DFT results

We ran DFT-r2SCAN on Nb3Pd2 (I4/mmm) (-3% biaxial strain in the (001) plane) and found that its electronic DOS in a window of about ±0.2 eV centered on the Fermi energy is 0.686 states/eV per atom, its E_strain is 37.65 meV atom⁻¹ and its mean in-plane stress σ_∥ (positive = tensile) is -12.82 GPa.
When Cd3ZnO4 (P-43m) (-0.5% biaxial strain in the (110) plane) is calculated with DFT-HSE06, the calculated VBM–CBM gap is 1.22 eV. In experiments on unstrained Cd3ZnO4 (alloy, Fm-3m), the optical gap is 2.8 eV.
We ran r2SCAN+SOC on CaScSb (P4/nmm) and found that its ΔE_f is -0.96 eV/atom.
When CsNaSn2Sb2 (P-3m1) is calculated with DFT-r2SCAN, the ΔE_f is -0.29 eV/atom.
We ran DFT (LDA) on tetragonal SrWO4 and found that its calculated VBM–CBM gap is 4.42 eV.
When EuAgSeF (P4/nmm) (+2% uniaxial strain along [110]) is calculated with PBEsol+U, the largest atomic spin magnetic moment is 6.738 Bohr magnetons.
When YTa3Al8 (R3m) is calculated with DFT-HSE06, the electronic DOS in a window of about ±0.4 eV centered on the Fermi energy is 0.388 states/eV per atom.
When IrNiCu (I4mm) (at 7.5 GPa) is calculated with DFT-PBEsol, the average volume per atom is 11.7 Å³/atom.
We ran DFT-PBEsol on NaCaLaBr6 (P3) (-2.25% biaxial strain in the (11-20) plane) and found that its lowest Γ-point phonon frequency excluding acoustic modes (imaginary reported as negative) is 41.11 cm^-1, its average electronic part of the relative permittivity is 4.340 and its directionally averaged long-wavelength refractive index is 2.083.
We ran DFT-r2SCAN on TaV3WRu (Imm2) and found that its average volume per atom is 14.5 Å³/atom.
When SiO2 (I-42d) is calculated with DFT-r2SCAN, the average electronic part of the relative permittivity is 2.151, the directionally averaged long-wavelength refractive index is 1.467 and the optical birefringence (extraordinary minus ordinary) is 0.003. In experiments on SiO2 (amorphous, silica glass), the refractive index is 1.459 (fibre). In experiments on SiO2 (phase not stated), the electronic permittivity is 2.3 (from n squared). In experiments on SiO2 (quartz (amethyst), P3121), the size of the birefringence is 0.009 (single crystal).
We ran DFT-HSE06 on TiIr4Al3 (I4/mmm) (remark: doubtful: it relaxed to a cell whose proportions differ from the given one's by over 8%) and found that its calculated VBM–CBM gap is 0.00 eV.